First-principles data

Compound, Symmetry, Case, Method, Remark, Result, lab value
PbGa₂O₄, No. 9, -, GGA-PBEsol, -, "theoretical direct gap E_g,dir 3.471 eV", -
MoPt₂, No. 71, +2.4% biaxial strain in the (001) plane, GGA-PBE, -, longest Pt–X distance (X = first-shell neighbor) 2.855 Å; perpendicular strain ε_⊥ along the (001) normal -1.449 %, -
IrCoNiSi₆, No. 107, -, TPSS, -, density of electronic states g(E) within roughly 0.2 eV on either side of the Fermi level 0.283 states/eV per atom, -
rock-salt rubidium bromide, No. 225, at 2 GPa, HSE06@PBE, -, "theoretical direct gap E_g,dir 5.663 eV", RbBr (Fm-3m) at ambient pressure: band gap = 7.2 eV
titanium monocarbide, No. 225, on the lattice of VC, GGA-PBE, -, density of electronic states g(E) within roughly 0.2 eV on either side of the Fermi level 0.138 states/eV per atom, -
HfTeF₂, No. 123, +2% biaxial strain in the (001) plane, GGA-PBEsol, -, strain energy 12.06 meV per atom; mean in-plane stress (negative in compression) 4.248 GPa, -
ZnSnSe₂, No. 187, -, r2SCAN+rVV10, doubtful: the cell isn't fully relaxed, volume 31 Å3/atom, -
Er₄NiGe, No. 124, -, GGA-PBE, -, cell length a 6.877 Å; unit cell dimension c 6.150 Å, -
YSc₂InN₄, No. 10, -, PET-MAD-S 1.6 (machine-learned potential), -, B_0 176 GPa, -
Si₃Ge₂Sn, No. 156, -, PBEsol0, -, "theoretical direct gap E_g,dir 1.253 eV", -
ordered CuIn₀.₅Al₀.₅O₂, No. 12, -0.5% biaxial strain in the (001) plane, AM05, -, CBM effective mass 0.52 m_0, -
TaMoS₂Te₂, No. 156, -, optB88-vdW, -, density of electronic states g(E) within roughly 0.2 eV on either side of the Fermi level 0.594 states/eV per atom, -
KSrCO₃F, No. 187, -, GLLB-SC, -, CBM effective mass 0.65 m_0, -
YAlSi2O7, C2/m, -, revTPSS, -, CBM effective mass 0.47 m_0, -
ordered LuIn₀.₅Ga₀.₅O₃, No. 187, -, HSE06@PBE, -, "theoretical direct gap E_g,dir 4.050 eV", -
MnCdCl₄, -, "2D form, on the lattice of MgCdCl4", GGA-PBEsol, -, ionisation energy 6.3 eV, -
titania, No. 227, +1.5% biaxial strain in the (001) plane, Buckingham (force field), -, volume 26 Å3/atom, unstrained TiO2 (P42/mnm): volume = 10.40 Å³/atom (diffraction)
Pt₃Se₄S₂, No. 146, -2% biaxial strain in the (0001) plane, PBE+D3(BJ), doubtful, density of electronic states g(E) within roughly 0.2 eV on either side of the Fermi level 0.147 states/eV per atom, -
SnSi₂Ge₃, No. 156, -, PET-OMAD-S (machine-learned potential), -, G_VRH 33.75 GPa; modulus of elasticity (Hill average) 86.08 GPa; elastic stiffness c11 113.7 GPa; elastic stiffness c12 38.58 GPa; elastic stiffness c13 36.00 GPa; elastic stiffness c33 125.8 GPa, -
thortveitite (scandium disilicate), No. 12, -, PBEsol0, -, theoretical bandgap 7.1 eV, -
WMo₂, No. 69, -, GGA-PBE, -, cell length a 3.171 Å; b-axis lattice constant 4.487 Å; unit cell dimension c 13.44 Å; density 13.05 g/cm³; nearest-neighbor distance averaged over all atoms 2.742 Å; d_min(W–first shell) 2.747 Å, -
SbTe, No. 225, on the lattice of BiTe, GGA-PBEsol, -, nearest-neighbor distance averaged over all atoms 3.198 Å; average distance from the Sb site to its 6 nearest neighbors 3.198 Å, -
β-silicon nitride, No. 176, "+2.25% uniaxial strain along [0001], other dimensions held", mBJ, -, theoretical bandgap 5.3 eV, unstrained Si3N4 (amorphous): band gap = 5.0 eV (stoichiometric)
KSn₄P₃O₁₂, No. 161, +2.4% biaxial strain in the (0001) plane, SevenNet-l3i5 (machine-learned potential), doubtful: this method may have relaxed the cell to another structure than the given one, strain energy 1.617 meV per atom; mean in-plane stress (negative in compression) 0.530 GPa, -